Simulation summary

Formula & Space group & Case & Method & Remark & Atomic volume [A^3/atom] & measured \\
\hline
AlSiS3 & P-31m & - & LAK & - & 19.5 & - \\
LaIrIn2 & Cmcm & - & r2SCAN & - & 23.4 & - \\
BaLa2TiO6 & R3 & - & PBEsol & - & 15.7 & - \\
BaSnS2 & Pm & - & AM05 & - & 27.5 & BaSnS2 (P21/c): volume = 28.57 Å³/atom (diffraction) \\
Mg2Sc2Cu & I4/mmm & -0.5% [100] uniaxial strain & PBEsol & - & 20.2 & - \\
Nb2Tl & I4/mmm & - & optB88-vdW & - & 20.0 & - \\
Sb2S3 & P-3m1 & - & vdW-DF3-opt1 & - & 24.5 & Sb2S3 (Pnma): volume = 24.30 Å³/atom (diffraction) \\
KCuO & I4/mmm & - & r2SCAN & - & 19.5 & volume = 19.82 Å³/atom (diffraction) \\
Ni4Ag & C2/m & - & r2SCAN+rVV10 & - & 11.8 & - \\
HfAg2Au & I4/mmm & - & MACE-MPA-0 (machine-learned potential) & - & 18.2 & - \\
ordered GeSSe0.5Te0.5 & P3m1 & - & r2SCAN+rVV10 & - & 22.4 & - \\
Ga3BP4 & Amm2 & - & r2SCAN & - & 18.0 & - \\
TiGeO4 & P2_12_12 & - & r2SCAN & - & 9.7 & - \\
Zn2SSe & P-4m2 & - & PBEsol & - & 20.7 & - \\
La4NiPt3Si4 & C2 & at a pressure of 1 GPa & HSE06 & - & 21.4 & - \\
NbWMo2 & F-43m & - & LDA & - & 15.7 & - \\
TiPdGe & P-62m & +1% [11-20] uniaxial strain & MS2 & - & 15.4 & unstrained TiPdGe (P-62m): volume = 15.52 Å³/atom (293 K, diffraction) \\
Re3S5Se & P3m1 & - & r2SCAN+D3(BJ)-ATM & - & 18.8 & - \\
Sc4Au3In & R-3m & at a pressure of 3 GPa & rMS-RPBEl & - & 19.8 & - \\
gamma-InSe & - & - & HSE06+D3(BJ) & - & 28.1 & - \\
Mg2SiGe2 & Cm & - & PET-OMat-S (machine-learned potential) & doubtful: it relaxed to a cell whose proportions differ from the given one's by over 8% & 21.5 & - \\
Cu2STe & R3m & - & PBEsol & - & 20.1 & - \\
Sr2PbSnO6 & P2_1/c & - & GAM & - & 14.8 & - \\
Ta5W4 & P-3m1 & - & r2SCAN+SOC & - & 16.9 & - \\